{"formula": "BaAuZn2Ga", "sg": "Fmm2", "xc": "r²SCAN", "atomic volume [Å3/atom]": 22.2}
{"formula": "Nb2O3", "sg": "R-3", "xc": "HSE06", "atomic volume [Å3/atom]": 13.5}
{"formula": "SrPtAl6", "sg": "P4/mmm", "xc": "r2SCAN-L", "atomic volume [Å3/atom]": 19.8}
{"formula": "RuCo2Cu4Au2", "sg": "Immm", "xc": "PET-OMat-S (machine-learned potential)", "atomic volume [Å3/atom]": 13.4}
{"formula": "In3Ga3PAs5", "sg": "R3", "xc": "PBEsol", "atomic volume [Å3/atom]": 24.9}
{"formula": "ZrS2", "sg": "R-3m", "xc": "LDA", "atomic volume [Å3/atom]": 21.3}
{"formula": "La2Ni4Sb2CN", "sg": "C2/m", "xc": "r²SCAN", "atomic volume [Å3/atom]": 16.6}
{"formula": "Fe2Ni5", "sg": "C2/c", "xc": "EAM (force field)", "atomic volume [Å3/atom]": 11.2}
{"formula": "LaCuO3", "sg": "Ama2", "lab value": "LaCuO3 (P4/mmm): volume = 11.59 Å³/atom (diffraction)", "xc": "r2SCAN+rVV10", "atomic volume [Å3/atom]": 13.7}
{"formula": "ZnRe2O8", "sg": "P-3m1", "xc": "r2SCAN+D3(BJ)", "remark": "doubtful: the pseudopotential, basis or grid may have caused an error", "atomic volume [Å3/atom]": 15.7}
{"formula": "Mn2Ga3", "sg": "P4/m", "xc": "MACE-MPA-0 (machine-learned potential)", "atomic volume [Å3/atom]": 14.3}
{"formula": "Rb2CaBr4", "sg": "C2/m", "xc": "LDA", "atomic volume [Å3/atom]": 32.2}